Within rev-vdW-DF2, NaCl-type calcium monotelluride is found to have a volume per atom of 32.1 Å³/atom. Experiment gives CaTe (Fm-3m) a volume of 31.93 Å³/atom (diffraction). ThCr2Si2-type BaCu2S2 was studied in r2SCAN, where its volume per atom equals 19.1 Å³/atom. In the lab, BaCu2S2 (Pnma) shows a volume of 19.51 Å³/atom (diffraction). β-elemental tin (I4_1/amd, No. 141) (external pressure of 6 GPa) was studied in GFN1-xTB (tight binding), where its volume per atom equals 21.1 Å³/atom. In experiments on Sn (I41/amd) at ambient pressure, the volume is 27.06 Å³/atom (298 K, diffraction). iridium(IV) oxide (P4_2/mnm, No. 136) (external pressure of 1.5 GPa) was studied in r2SCAN, where its volume per atom equals 10.6 Å³/atom. Measurements on IrO2 (P42/mnm) at ambient pressure find a volume of 10.68 Å³/atom (diffraction). Within PBEsol, YGaN2 (P3m1, No. 156) is found to have a volume per atom of 14.6 Å³/atom. Within PBE, zinc-blende aluminium arsenide (F-43m, No. 216) ((110) biaxial strain, ε = -0.75%) is found to have a volume per atom of 23.3 Å³/atom. In experiments on unstrained AlAs (F-43m), the volume is 22.67 Å³/atom (diffraction). SrMgO2 (P4/mmm, No. 123) was studied in rigid-ion Morse (force field), where its volume per atom equals 14.0 Å³/atom. KO3Br (R3m, No. 160) ((0001) biaxial strain, ε = +2.4%) was studied in PET-OMat-S (machine-learned potential) (remark: doubtful: it relaxed to a cell whose proportions differ from the given one's by over 8%), where its volume per atom equals 19.4 Å³/atom. Measurements on unstrained KO3Br (R3m) find a volume of 16.95 Å³/atom (diffraction).